First-principles data

Compound  Symmetry  System  Method  Remark  Result  measured
Co2Te3O9  P63/m  -  PBE+U  -  lattice constant a 8.268 Å; lattice constant c 7.416 Å  -
ordered GaP0.75As0.25  P-4m2  -0.8% biaxial strain in the (001) plane  SevenNet-l3i5 (machine-learned potential)  without LO-TO splitting  highest zone-center phonon 334 cm-1  -
KAu3S2  C2/m  -  revPBE+D3(BJ)  -  calculated band gap 1.3 eV  -
As2Pt  Pnnm  -  RPBE  -  volume 20 Å³/atom  As2Pt (Pa-3): volume 17.70 Å³/atom (diffraction)
ordered Si0.5Ge0.5  Pnma  +2% uniaxial strain along [010]  MACE-MPA-0 (machine-learned potential)  -  energy relative to the unstrained cell 3.306 meV/atom; uniaxial stress, positive in tension 2.405 GPa  -
ordered MgS0.8Te0.2  I4/m  -  LDA  doubtful  electron effective mass 0.30 m_e  -
Ge2N2O  Cc  +1% uniaxial strain along [010], other dimensions held  PBEsol  -  mean distance to the nearest neighbour 1.816 Å; shortest distance from Ge to its first shell of neighbours 1.796 Å; longest distance from Ge to its first shell of neighbours 1.862 Å  -
MoN2Zr  P-3m1  -  PET-OMat-S (machine-learned potential)  -  bulk modulus 258 GPa  -
Ca2F6Sr  P-3m1  -  r2SCAN  -  electron effective mass 0.55 m_e  -
ordered MgS0.5Te0.5  P4/mmm  at 8 GPa  GW (G₀W₀@PBE)  -  calculated smallest direct gap 2.404 eV  -
N3Nb2Ta  P-6m2  -  LDA  -  density of states within about 0.2 eV of the Fermi level 0.097 states/eV per atom  -
HfN5TiZr3  Cm  -  PBEsol  -  formation energy -1.9 eV/atom  -
FeNi2  Cmmm  -  PBE  -  density of states within about 0.2 eV of the Fermi level 0.833 states/eV per atom; spin polarisation near the Fermi level -62.56 %; largest spin moment on one atom 2.805 μB  -
AlGeO8SiTa  I-4m2  +1% biaxial strain in the (001) plane, other dimensions held  r2SCAN  -  electron effective mass 1.13 m_e  -
ordered W0.5Mo0.5S2  P-6m2  +1.5% biaxial strain in the (0001) plane  HSEsol  -  calculated band gap 1.2 eV  unstrained W0.5Mo0.5S2 (alloy, P63/mmc): band gap 1.4 eV (photoluminescence at ambient conditions)
B2PSb  R3m  at 8 GPa  r2SCAN  -  lowest optical phonon at the zone centre (negative if imaginary) 153.6 cm⁻¹  -